crystal & symmetry & case & method & remark & result & observed \\
\hline
Li3Ag & Fm-3m & +1.6% biaxial strain in the (001) plane & MACE-MPA-0 (machine-learned potential) & without LO-TO splitting & highest phonon wavenumber at q = 0 (without LO–TO splitting) 334 cm^-1 & - \\
FeCoPdCu & Pmmm & +3% biaxial strain in the (001) plane, other dimensions held & PBEsol & - & mean nearest-neighbor separation 2.594 Å; smallest first-neighbour distance of palladium 2.594 Å; first-shell Pd bond distance (max.) 2.673 Å & - \\
rutile HfO2 & - & - & GW (G0W0 from PBEsol) & - & computed Eg (direct) 5.649 eV & HfO2 (phase not stated): smallest direct gap = 5.9 eV \\
ordered Cd0.75Mg0.25Se0.75Te0.25 & P3m1 & +1.5% uniaxial strain along [11-20] & GLLB-SC & - & CBM effective mass 0.13 m_e & - \\
NaCl-type CsF & - & - & PBE+D3(BJ) & - & harmonic mean of the directional hole effective masses 2.046 m_e & - \\
Rb2MnO3 & Cmce & - & PBE+U & - & maximum site-projected spin moment 3.120 μB & - \\
β-InSe & P6_3/mmc & at 2 GPa & PBE+D4 & - & computed Eg (direct) 0.467 eV & InSe (P63/mmc) at ambient pressure: band gap = 1.34 eV (single crystal, 17 K, optical absorption edge) \\
TiCrC & R3m & - & MACE-MPA-0 (machine-learned potential) & without LO-TO splitting & highest phonon wavenumber at q = 0 (without LO–TO splitting) 519 cm^-1 & - \\